Computed values

## WNbS₂Se₂ (P6̄m2, no. 187), Br substitutional on Se (Br_Se), doped with 25% bromine
TPSS results
N(E) within ~0.4 eV of EF: 0.232 states/eV per atom

## Nb₇TiN₈ (Pmm2, no. 25), neutral vacancy on the N sublattice (V_N) (site 3 of 4), 32-atom host supercell
DFT-r2SCAN results
N(E) within ~0.4 eV of EF: 0.287 states/eV per atom

## WTaSe₄ (P6̄m2, no. 187), neutral vacancy on the Ta sublattice (V_Ta), 24-atom host supercell
PBE+D3(BJ) results
N(E) within ~0.4 eV of EF: 0.288 states/eV per atom

## HfZrTiSe6 (P3m1), Lu substituting for Zr, 1 in 4
rev-vdW-DF2 results
N(E) within ~0.4 eV of EF: 0.232 states/eV per atom

## aluminum (Fm3̄m, no. 225)
DFT-r2SCAN results
N(E) within ~0.4 eV of EF: 0.382 states/eV per atom
Drude plasma energy ħω_p averaged over directions: 12.34 eV
ρ × λ (directional average): 5.380 10⁻¹⁶ Ω m²
measured: plasma energy = 15.2 eV (from fit of measured dielectric function to free-electron model, optical), product of resistivity and mean free path = 7.6 10⁻¹⁶ Ω m² (single crystal, by Fuchs' model, residual resistivity against thickness)

## Si₄Ge₃Sn (P3m1, no. 156), neutral vacancy on the Si sublattice (V_Si) (next to 1 Ge and 3 Sn), 32-atom host supercell
GFN1-xTB (tight binding) results
N(E) within ~0.4 eV of EF: 0.300 states/eV per atom

## Nb₄CN₃ (Pm3̄m, no. 221)
DFT-PBE results
N(E) within ~0.4 eV of EF: 0.488 states/eV per atom

## NaTh (Cmmm)
DFT (LDA) results
N(E) within ~0.4 eV of EF: 1.145 states/eV per atom

## Ni₂La₂Mg (P4/mbm, no. 127)
DFT-PBEsol results
N(E) within ~0.4 eV of EF: 0.725 states/eV per atom

## NiRu (R3̄m, no. 166), (0001) biaxial strain ε = -0.8% (a {111} plane of the underlying cubic structure)
DFT-PBE results
N(E) within ~0.4 eV of EF: 1.323 states/eV per atom

## 6R-calcium disilicide (R3̄m, no. 166)
DFT-r2SCAN results
N(E) within ~0.4 eV of EF: 0.140 states/eV per atom

## fluorite-type CoSi2 (Fm-3m), neutral Si vacancy, 24-atom cell
DFT-PBE results
N(E) within ~0.4 eV of EF: 0.438 states/eV per atom

## W₃V (Fm3̄m, no. 225)
DFT-PBE results
N(E) within ~0.4 eV of EF: 0.459 states/eV per atom
enthalpy of mixing ΔH_mix with respect to pure Im3̄m vanadium and Im3̄m tungsten: -81.72 meV per atom

## W₃NbSe₈ (Pmm2, no. 25), Bi substitutional on W (Bi_W) (site 3 of 3), 1/6 substitution
PBE+D3(BJ) results
N(E) within ~0.4 eV of EF: 0.447 states/eV per atom

## Nb₂CN (Pnnm, no. 58)
DFT-PBEsol results
N(E) within ~0.4 eV of EF: 0.414 states/eV per atom

## MoWTe₃Se, 2D form
DFT-PBEsol results
N(E) within ~0.4 eV of EF: 0.247 states/eV per atom
E_mix (reference: WMoTe₄ and WMoSe₄ sheets of the same type): -12.84 meV per atom

## Sn₂SSeTe₂ (P3m1, no. 156)
optB88-vdW results
N(E) within ~0.4 eV of EF: 0.382 states/eV per atom

## PtNi₃Si₄ (Pm, no. 6), neutral Pt antisite on the Ni site (Pt_Ni) (site 2 of 3), 32-atom host supercell
DFT-r2SCAN results
N(E) within ~0.4 eV of EF: 0.265 states/eV per atom

## ZrHfAl₄C₅ (R3m, no. 160), N substitutional on C (N_C) (site 4 of 5), doped with 20% nitrogen
DFT-PBEsol results
N(E) within ~0.4 eV of EF: 0.084 states/eV per atom

## WNbS₄ (P6̄m2, no. 187), Br substitutional on S (Br_S) (next to 3 W), 1/16 substitution
TPSS results
N(E) within ~0.4 eV of EF: 0.350 states/eV per atom

## selenium (Pm3̄m, no. 221)
WC results
N(E) within ~0.4 eV of EF: 0.505 states/eV per atom

## Co₂MoVSi₂ (P4̄m2, no. 115)
DFT-PBE results
remark: doubtful
N(E) within ~0.4 eV of EF: 0.738 states/eV per atom

## delta-TiH2 (Fm-3m), neutral Ti vacancy, 48-atom cell
DFT (LDA) results
N(E) within ~0.4 eV of EF: 0.412 states/eV per atom

## Cu₅Co₄Si₃ (P4̄3m, no. 215)
DFT-PBEsol results
N(E) within ~0.4 eV of EF: 0.798 states/eV per atom